First-principles data

[PW91] B20 PtAl (P213), (001) surface, 9.7 Å film: density of states within about 0.2 eV of the Fermi energy = 0.327 states/eV per atom
[GGA-PBEsol] rhombohedral Pb2TeS (11-20) (R-3m), thickness t = 8.7 Å: E_surf = 0.34 J/m2
[LDA] Li2Zn2PAs (R3m): average electron effective mass = 0.07 m_0
[GGA-PBEsol] monoclinic Al3Zn2 (C2/m): length of lattice vector a = 9.285 Å, b-axis lattice constant = 2.804 Å, lattice parameter c = 6.899 Å, crystallographic density D_x = 4.526 g cm⁻³, mean nearest-neighbor separation = 2.777 Å, interaxial angle β in the conventional cell = 120.1 degrees
[rSCAN] orthorhombic Al3Zr4 (Cmmm), neutral Zr-on-Al antisite, simulation box of 28 atoms: density of states within about 0.4 eV of the Fermi energy = 0.691 states/eV per atom
[LDA] trigonal Sn3ZrSe8 (P-3m1), two-dimensional (2D) nanosheet, 1L: valence band maximum below the vacuum level = 6.13 eV
[LDA] orthorhombic BaSbBr (Fdd2) (remark: doubtful: it includes the strain energy of another functional's geometry): formation energy = -1.12 eV atom⁻¹
[optB86b-vdW+U] monoclinic Fe2SbAsS2 (010) (Pc), thickness t = 17.4 Å (remark: doubtful: it includes the strain energy of another functional's geometry): E_surf = 1.11 J/m2
[HSE06] trigonal Mo2Se3Te (P3m1), neutral F interstitial, simulation box of 24 atoms (remark: doubtful): theoretical maximum bandgap in the neighbourhood of the Fermi energy = 0.359 eV; vs experiment: Mo2Se3Te (alloy, P63/mmc): optical gap 1.42 eV (1 layer, photoluminescence peak)
[PET-OMAD-S (machine-learned potential)] monoclinic Ir2MoRuSi8 (P2/m) (remark: doubtful: it relaxed to a cell whose proportions differ from the given one's by over 8%): formation energy = -0.35 eV atom⁻¹
[PET-OMat-S (machine-learned potential)] orthorhombic TaHfSi4 (100) (Pmma), thickness t = 7.2 Å: E_surf = 1.46 J/m2
[GGA-PBEsol] β-Zn2BaAs2, Te substituting for As, substituted fraction x = 1/10 (remark: doubtful): density of states within about 0.4 eV of the Fermi energy = 0.118 states/eV per atom
[GGA-PBEsol] Ba2TiO4 (I4/mmm), neutral Ba interstitial, 35-atom cell: largest displacement of a host atom = 0.535 Å
[LAK] Ag4Al3GaO8 (R-3m) (remark: doubtful: it includes the strain energy of another functional's geometry): enthalpy of mixing ΔH_mix from the R-3m end members AgGaO2 and AgAlO2 = 5.886 meV/atom
[PET-OMAD-S+D3(BJ) (machine-learned potential)] Al4AsSb3 (P-43m): atomic volume = 26.6 A^3/atom
[LDA] Sc2OSSe (P63mc): hole eff. mass (directional harmonic avg.) = 0.417 m_0
[GGA-PBE] tetragonal TmNaO2 (I4_1/amd): length of lattice vector a = 4.585 Å, lattice parameter c = 10.29 Å, crystallographic density D_x = 6.873 g cm⁻³, mean nearest-neighbor separation = 2.291 Å, closest atom–atom distance = 2.285 Å
[r²SCAN+D4] cubic Ag6MgCl8 (Fm-3m): theoretical maximum bandgap in the neighbourhood of the Fermi energy = 1.709 eV, theoretical gap between the highest occupied and lowest unoccupied levels = 1.709 eV
[r²SCAN+rVV10] rutile (TiO2), (100) facet, thickness t = 6.9 Å: electron affinity (EA) = 5.60 eV; vs experiment: TiO2 (rutile, P42/mnm): electron affinity 3.9 eV (approximate)
[SevenNet-l3i5 (machine-learned potential)] cubic AuPt7 (Fm-3m): atomic volume = 16.0 A^3/atom
[r²SCAN] rhombohedral InSc4N5 (R-3m): formation energy = -1.75 eV atom⁻¹
[HSE06@PBE] trigonal Al3GaIn2N6 (P3m1), neutral Ga-on-In antisite (site 1 of 2), simulation box of 36 atoms: theoretical maximum bandgap in the neighbourhood of the Fermi energy = 1.971 eV, theoretical gap between the highest occupied and lowest unoccupied levels = 1.971 eV
[PBE+U] wurtzite MgO (P6_3mc), Fe substituting for Mg, substituted fraction x = 1/18: net spin magnetisation per cell = 4.074 μ_B, maximum spin magnetic moment on a single atom = 3.657 μ_B
[r²SCAN] rock-salt ZrN (001), thickness t = 11.4 Å (remark: doubtful): electron work function = 2.14 eV; vs experiment: ZrN (Fm-3m): work function 3.9 eV